{"compound": "Heusler Co2VGa", "method": "MACE-MPA-0 (a learned potential that was trained on PBE), at its own relaxed structure and not DFT's", "volume per atom [Å³/atom]": 11.8, "observed": "volume 12.08 Å³/atom (diffraction)"}
{"compound": "ZrAu2", "space_group": "I4/mmm", "method": "r²SCANh", "a-axis length [Å]": 3.566, "length of lattice vector c [Å]": 8.802, "observed": "a = 3.544, c = 8.732 Å (MoSi2 type)"}
{"compound": "Mn5Si3-type Zr5Si3", "method": "DFT (LDA)", "longitudinal velocity of sound [km/s]": 6.56, "shear wave velocity [km/s]": 3.84, "Debye temperature [K]": 479, "observed": "Debye temperature 434 K (calorimetric, low-temperature specific heat)"}
{"compound": "PrPt2", "space_group": "Fd-3m", "method": "HSE06+D3", "a-axis length [Å]": 7.650, "observed": "a = 7.709 Å (diffraction)"}
{"compound": "Ni2SiO4 spinel", "method": "r²SCAN+D3", "remark": "in its own antiferromagnetic order", "net magnetic moment μ [μ_B/atom]": 0.00}
{"compound": "SrCd2Sb2", "space_group": "P-3m1", "method": "AM05", "a-axis length [Å]": 4.718, "length of lattice vector c [Å]": 7.749, "observed": "a = 4.709, c = 7.822 Å (diffraction)"}
{"compound": "CeSn3", "space_group": "Pm-3m", "method": "optB88-vdW", "elastic stiffness c33 [GPa]": 85.2, "elastic stiffness c44 [GPa]": 38.9, "elastic stiffness c66 [GPa]": 38.9}
{"compound": "In4Te3", "space_group": "Pnnm", "method": "DFT (r2SCAN)", "volume per atom [Å³/atom]": 33.2, "observed": "volume 31.62 Å³/atom (diffraction)"}
{"compound": "face-centered tetragonal In", "method": "LAK", "remark": "from a calculation that gave no moduli", "elastic stiffness c11 [GPa]": 42.3, "elastic stiffness c12 [GPa]": 18.8, "elastic stiffness c13 [GPa]": 23.1, "elastic stiffness c33 [GPa]": 24.9, "elastic stiffness c44 [GPa]": -1.5, "elastic stiffness c66 [GPa]": 7.6, "observed": "C11 45.1 GPa (tetragonal, In type), C12 40.1 GPa (body-centered tetragonal, single crystal, 298 K, adiabatic), C13 41.5 GPa (body-centered tetragonal, single crystal, 298 K, adiabatic), C33 44.4 GPa (single crystal, 293 K), C44 6.51 GPa (tetragonal, single crystal), C66 12.2 GPa (tetragonal, single crystal, 300 K, adiabatic)"}
{"compound": "Nb3Se5Cl7", "space_group": "P21/m", "method": "r²SCAN+rVV10", "ΔHf [eV/atom]": -1.24}
{"compound": "CrAs", "space_group": "Pnma", "method": "PBE+D3", "volume per atom [Å³/atom]": 14.7, "observed": "volume 15.57 Å³/atom (diffraction)"}
{"compound": "hexagonal NbB2", "method": "r²SCAN+D4", "a-axis length [Å]": 3.097, "length of lattice vector c [Å]": 3.305, "observed": "a = 3.086 Å (hexagonal)"}
{"compound": "MnGeP2", "space_group": "I-42d", "method": "MS2", "volume per atom [Å³/atom]": 20.3}
{"compound": "B2S3-I", "method": "AM05", "remark": "it relaxed far from the starting structure", "volume per atom [Å³/atom]": 51.0, "observed": "volume 20.04 Å³/atom (diffraction)"}
{"compound": "cubic GaV4Se8", "method": "RPBE", "volume per atom [Å³/atom]": 21.4, "observed": "volume 20.02 Å³/atom (diffraction)"}
{"compound": "CeS", "space_group": "Fm-3m", "method": "rVV10", "incompressibility [GPa]": 73, "observed": "bulk modulus 82 GPa"}
{"compound": "chalcopyrite ZnSnP2", "method": "vdW-DF3-opt2", "ΔHf [eV/atom]": -0.19, "observed": "formation enthalpy -86.6 kJ/mol"}
{"compound": "hcp Tm", "space_group": "P63/mmc", "method": "revPBE+D3", "modulus of elasticity in shear (isotropic) [GPa]": 33.3, "isotropic modulus of elasticity E [GPa]": 80.9, "polycrystalline Poisson's ratio ν": 0.213, "elastic stiffness c11 [GPa]": 92.1, "elastic stiffness c12 [GPa]": 27.3, "elastic stiffness c13 [GPa]": 21.7, "observed": "shear modulus 29.1 GPa (hcp), Young's modulus 73.9 GPa (hcp), Poisson's ratio 0.213 (hcp), C11 92.5 GPa (ultrasonic velocities at room temperature), C12 33.5 GPa (ultrasonic velocities at room temperature)"}
{"compound": "PdSe", "space_group": "P42/mbc", "method": "r²SCAN+D3", "ΔHf [eV/atom]": -0.38}
{"compound": "orthorhombic ZnSiN2", "space_group": "Pna21", "method": "B3LYP", "computed Eg (direct) [eV]": 5.44}
{"compound": "C14 NbMn2", "method": "optB88-vdW", "remark": "in its own antiferromagnetic order", "net magnetic moment μ [μ_B/atom]": 0.00}
{"compound": "RbTbSe2", "space_group": "R-3m", "method": "DFT (r2SCAN)", "volume per atom [Å³/atom]": 30.9, "observed": "volume 30.37 Å³/atom (153 K, diffraction)"}
{"compound": "γ-CuI", "space_group": "F-43m", "method": "r²SCAN+rVV10", "static εr": 6.9, "observed": "static permittivity 6.5 (experimental value quoted from Hanson et al.)"}
{"compound": "B2 HfRu", "space_group": "Pm-3m", "method": "DFT (LDA)", "volume per atom [Å³/atom]": 16.1, "observed": "volume 16.90 Å³/atom (diffraction)"}